Tm2GeTe (R-3m) by DFT-r2SCAN => bulk modulus 67 GPa
cesium terbium sulfide CsTbS2 (P6_3/mmc) by DFT-r2SCAN => density-of-states mass of the electrons 1.20 mₑ, density-of-states mass of the holes 3.77 mₑ, electrons' least distance to the next band, among the states near their edge 0.30 eV, electron mass in the lightest direction 0.49 mₑ, electron mass in the heaviest direction 0.57 mₑ, distance from the electrons' edge to the other spin's 0.00 eV
intermetallic Sr3CuAu2 (Cmcm) by r2SCAN+rVV10 => mean surface energy of the equilibrium shape 0.68 J/m², share of the equilibrium shape on its main form of face 41 %, flatness of the equilibrium shape 1.224, elongation of the equilibrium shape 1, sphericity of the equilibrium shape 0.92, formation energy of a 5 nm particle -0.374 eV per atom
β-MoZnO4(120) slab by DFT-r2SCAN => surface energy 0.67 J/m2
sulvanite-type Cu3VTe4 (P-43m) by the study of doping limits (r2SCAN, against HSE06's band edges) => n-type doping limit below the conduction-band bottom -0.15 eV, p-type doping limit above the valence-band top -0.31 eV
NaSr7Ag8(AsO4)8 (Cm) by DFT-HSE06 => volume 15.1 Å³/atom
hcp Co (P63/mmc), (20-21) surface by DFT-r2SCAN => surface energy 2.53 J/m2 [measured: Co (β (HCP), P63/mmc): mean surface energy 2.1 J/m²]
TiP2S6 (Fdd2) by DFT-r2SCAN => volume 26.3 Å³/atom [measured: volume 24.13 Å³/atom (diffraction)]
In2Ag2Se3S (C2) by HSE06 with spin-orbit coupling => calculated band gap 1.13 eV
Mn2O4B (P2_1/c) by DFT-HSE06 => calculated band gap 2.88 eV
gadolinium manganese germanide GdMn2Ge2 (I4/mmm), (103) facet by DFT-r2SCAN (remark: on (103), N next to Mn, H to Ge and Mn) => barrier to splitting adsorbed NH3 in r2SCAN 1.57 eV, barrier to splitting gaseous NH3 in r2SCAN 0.55 eV, transition-state energy for splitting NH3 in r2SCAN 0.553 eV
cesium copper bromide Cs3Cu2Br6 (I4/mmm) by DFT-r2SCAN => shear modulus 8 GPa, Young's modulus 22 GPa
1:2 ordered perovskite Ta2MgBa3O9(01-11) slab by r2SCAN+rVV10 (remark: from the mean of two faces 2.5 eV apart) => semilocal ionisation energy 5.31 eV, semilocal electron affinity 1.43 eV
MnInAlSe4 (I-4) by DFT-r2SCAN => elongation of the equilibrium shape 1.15, flatness of the equilibrium shape 1, mean surface energy of the equilibrium shape 0.51 J/m², formation energy of a 5 nm particle -0.785 eV per atom, sphericity of the equilibrium shape 0.917
TiPdAu2 (Pmmn), (001) surface by DFT-r2SCAN (remark: on (001), O next to Ti, H to Pd and Ti) => barrier to splitting adsorbed H2O in r2SCAN 0.69 eV, transition-state energy for splitting H2O in r2SCAN -0.003 eV
intermetallic Y3Tl(10-10) slab (P6_3/mmc) by DFT-r2SCAN => work function 3.51 eV